Calculated properties

crystal & space group & case & theory & volume [Å³/atom] & measured \\
\hline
YSc7O4 & R3m, #160 & - & DFT-PBEsol & 15.7 & - \\
Ba3CaRh4Ge4H4 & P4/mmm, #123 & - & DFT-r2SCAN & 19.8 & - \\
ScMgCuAu & F-43m, #216 & - & DFT-PBEsol & 16.9 & - \\
PaTcSn & P-62m, #189 & - & DFT-r2SCAN & 21.2 & - \\
ZnGa2HfN4 & Pmn21 & - & DFT-r2SCAN & 12.4 & - \\
Cs3InSb2 & C2/m, #12 & spin polarisation off & r²SCAN+rVV10 & 43.8 & - \\
GaAlS3 & Cc & - & DFT-r2SCAN & 21.9 & - \\
Bi13As2 & C2/m & - & r²SCAN+rVV10 & 33.1 & - \\
AuGe2 & Pbca & - & optB86b-vdW & 19.8 & - \\
C15 LaOs2 & Fd-3m & - & DFT-r2SCAN & 19.2 & volume = 19.29 Å³/atom (diffraction) \\
fischesserite (Ag3AuSe2) & - & - & DFT-HSE06 & 21.4 & volume = 20.62 Å³/atom (diffraction) \\
NaZr2N3 & P-3m1 & - & DFT-HSE06 & 12.8 & - \\
Sc5SbTe5 & C2/m, #12 & - & r²SCAN+rVV10 & 27.0 & - \\
MgSiSe3 & Cm, #8 & - & DFT-r2SCAN & 25.6 & - \\
GaN & I432, #211 & - & DFT-r2SCAN & 17.3 & GaN (P63mc): volume = 11.52 Å³/atom (diffraction) \\
K3Mn2O8 & R3m, #160 & - & DFT-HSE06 & 16.2 & - \\
MgSc2ZrN4 & P4/mmm, #123 & - & DFT-r2SCAN & 11.4 & - \\
Ir2WO6 & P-31m, #162 & - & r²SCAN+U & 10.6 & - \\
TlLa2NbMo2O12 & P-1, #2 & - & DFT-r2SCAN & 15.2 & - \\
Cs2GeCl2F2 & Fmm2, #42 & - & r²SCAN+rVV10 & 28.0 & - \\
LiMoF4 & P2_1/c, #14 & - & r²SCAN+U+rVV10 & 11.8 & - \\
Mo3C2 & C2/m & - & DFT (LDA) & 11.2 & - \\
Sc10O6Se9 & C2/m, #12 & - & r²SCAN+rVV10 & 17.8 & - \\
WSi2 & C222, #21 & - & DFT-PBEsol & 13.3 & WSi2 (I4/mmm): volume = 13.48 Å³/atom (diffraction) \\
K4Ba3Bi7O21 & R-3m, #166 & - & r²SCAN+rVV10 & 15.3 & - \\
Tc3H & R-3c, #167 & - & DFT-r2SCAN & 11.1 & - \\
YGaAl & P63/mmc & - & DFT-r2SCAN & 20.7 & - \\
Mo6RuGe & Pm-3, #200 & - & DFT-r2SCAN & 15.2 & - \\
Na2AgAlSb2 & P-4m2, #115 & - & DFT-PBEsol & 24.5 & - \\
As2Te3 & Pnn2, #34 & - & r²SCAN+rVV10 & 30.7 & As2Te3 (C2/m): volume = 28.45 Å³/atom (diffraction) \\
CdZnSiS4 & I-4, #82 & - & DFT-r2SCAN & 21.6 & - \\
CdSe & Pm-3n & - & DFT-r2SCAN & 35.8 & CdSe (P63mc): volume = 28.05 Å³/atom (diffraction) \\